V_{Hf}^{0} (site 2 of 3) in trigonal Hf3ZrSe7Te (P3m1) (36-atom host supercell) was studied in HSE06+D3(BJ), where its density of states within about 0.4 eV of the Fermi level equals 0.207 states/eV per atom.
Within WC, tetragonal Ti4TaN4(100) surface (I4/m) (6.6 Å thick film) (remark: doubtful: it includes the strain energy of another functional's geometry) is found to have a surface energy of 2.65 J/m2.
trigonal Cd2ZnSe3(11-20) surface (P3m1) (6.3 Å thick film) was studied in HISS, where its computed smallest direct gap equals 2.831 eV. In the lab, bulk Cd2ZnSe3 (alloy, P63mc) shows a band gap of 1.99 eV (295 K, photoluminescence).
Within PBEsol, hexagonal Hf2Zr7(10-10) surface (P-62m) (22.4 Å thick film) is found to have a work function of 4.25 eV.
trigonal Cs2NaMnH6 (P-3m1) was studied in r2SCAN+rVV10, where its electron effective mass equals 1.50 m_e.
Within MS-B86bl, tetragonal IrNi(001) surface (I41/amd) (11.2 Å thick film) is found to have a work function of 5.31 eV.
rhombohedral BaMoF6(11-20) surface (R-3m) (3.7 Å thick film) was studied in r2SCAN, where its magnetic moment equals 0.25 μB/atom.
Within HISS, a (110)-cut slab of LaAgCu (roughly 8 angstroms thick, using the ordered phase's crystallographic axes, outermost lanthanum atoms replaced by scandium) is found to have a work function of 3.00 eV.
Within r2SCAN, orthorhombic Sc3MnC3 (Cmcm) is found to have a volume of 13.1 Å³/atom.
V_{Pd}^{0} in trigonal MnPd2O6 (P-31m) (27-atom host supercell) was studied in HSE06, where its computed widest gap near the Fermi level equals 0.467 eV, its computed gap between filled and empty levels equals 0.000 eV, its net spin moment of the cell equals 5 μB and its largest spin moment on one atom equals 2.784 μB.
Within MACE-MPA-0 (machine-learned potential), Hf_{Sc} in tetragonal Sc2TiRh5B2 (P4/mbm) (substituted fraction x = 1/8) is found to have a substitution energy of 0.21 eV.
Within HISS, Zr2NbCo4Ge4 (Imm2) is found to have a density of states within about 0.4 eV of the Fermi level of 0.358 states/eV per atom.